Calculations on Ga3AlAs2Sb2 (Pmm2) with DFT (LDA) yield a lowest ω_opt(Γ) (< 0 if imaginary) of 46.51 cm-1.

Calculations on Bi3SbNb4O16 (P1) with DFT-r2SCAN yield a low-frequency dielectric constant of 38.0.

With DFT-HSE06, we obtain for Nb (Fd-3m, No. 227) a theoretical bandgap of 0.00 eV. In the lab, Nb (Im-3m) shows a band gap of 0 eV (a metal, no gap).

With DFT-PBEsol, we obtain for Ga2AlBSb4 (P3m1, No. 156) (biaxially strained by +2% in the (0001) plane) (remark: without LO-TO splitting) a highest optical phonon frequency at Γ of 514 cm-1.

With SevenNet-l3i5 (machine-learned potential), we obtain for Al7P6Sb (R3m, No. 160) a G_VRH of 36.04 GPa, a Young's modulus E in the Hill approximation of 93.07 GPa, a c11 of 130.5 GPa, a c12 of 49.93 GPa, a c13 of 42.49 GPa and a c33 of 137.9 GPa.

Calculations on Ba2InO3F (P4/nmm, No. 129) (+2% biaxial strain parallel to (001), zero out-of-plane strain) with DD-PBE0 yield a theoretical bandgap of 4.48 eV. When unstrained Ba2InO3F (P4/nmm) is measured, the band gap is 4.28 eV (powder, diffuse reflectance).

Calculations on Mg2NF (I41/amd) with PET-OMat-S+D3(BJ) (machine-learned potential) yield a lattice thermal conductivity (κxx + κyy + κzz)/3 at 300 K of 13.64 W m⁻¹ K⁻¹, a lattice thermal conductivity perpendicular to the c axis at 300 K of 15.37 W m⁻¹ K⁻¹, a κL along the c axis at 300 K of 10.17 W m⁻¹ K⁻¹ and a lattice thermal conductivity (κxx + κyy + κzz)/3 at 300 K with one isotope per element of 13.90 W m⁻¹ K⁻¹.

With r2SCAN+rVV10, we obtain for Ta4Mo (R-3m, No. 166) a density of states within about 0.2 eV of the Fermi energy of 1.000 states/eV per atom.

With r2SCAN-L, we obtain for ε-Ti2N (P42/mnm) a density of states within about 0.2 eV of the Fermi energy of 0.489 states/eV per atom.

With AM05, we obtain for In4AlAsSb4 (R3m) a density of states within about 0.2 eV of the Fermi energy of 0.040 states/eV per atom.

With vdW-DF2, we obtain for CuInSe2 (Pm, No. 6) (0.5 GPa) (remark: without LO-TO splitting) a highest optical phonon frequency at Γ of 193 cm-1. Measurements on CuInSe2 (I-42d) at ambient pressure find a highest zone-centre phonon of 212 cm⁻¹ (unpolarised far-infrared reflectivity).

With DFT-PBEsol, we obtain for K2ScSbTe3S (Pm, No. 6) (under uniaxial strain of -1.2% in the [001] direction) an E_strain of 0.582 meV atom⁻¹ and a uniaxial stress σ (positive in tension) of -0.503 GPa.

Calculations on Cu3Au-type Mn3Ge (under uniaxial strain of -2.4% in the [001] direction) with DFT-HSE06 (remark: doubtful) yield a mean atomic volume of 16.7 A^3/atom.

Calculations on SrCdZn2Sn (Imm2) with PET-MAD-S 1.6 (machine-learned potential) yield a mean atomic volume of 23.5 A^3/atom.

With evGW0@r2SCAN, we obtain for Ba3SrNb2O9 (P-3m1) (+2% uniaxial strain along [11-20]) a theoretical bandgap of 4.79 eV.

Calculations on Ge5S2Se3 (I4/mmm, No. 139) with DFT-HSE06 yield a theoretical minimum direct band gap of 0.264 eV.